Hg4OF6 (P63mc): theory against experiment

Volume. Calculations give 14.35 Å³/atom with DFT-r2SCAN. Measurements give 14.19 Å³/atom (diffraction).